[r2SCAN meta-GGA] delta-AuSn: volume = 23 Å³/atom [lab value: volume = 22.35 Å³/atom (diffraction)]
[r2SCAN meta-GGA] LiHgNiF6 (space group P-31c, trigonal): magnetic moment = 0.0 μB/atom
[DFT (PBE)] ordered Sn0.5Si0.5O2 (space group P21/c, monoclinic): formation energy = -2.0 eV/atom
[GFN1-xTB (tight binding)] CoNiSi4 (space group R-3m, rhombohedral), ε_biax = -1.6% in the (0001) plane: energy relative to the unstrained cell = 4.781 meV/atom, mean in-plane stress, positive in tension = -3.131 GPa